Calculations on CsCl-type MgTl with r2SCAN yield a V/N of 24 Å^3/atom. When it is measured, the volume is 23.88 Å³/atom (diffraction). Calculations on Pb (Fm-3m) with EAM (force field) yield a V/N of 30 Å^3/atom. In experiments on it, the volume is 30.32 Å³/atom (diffraction).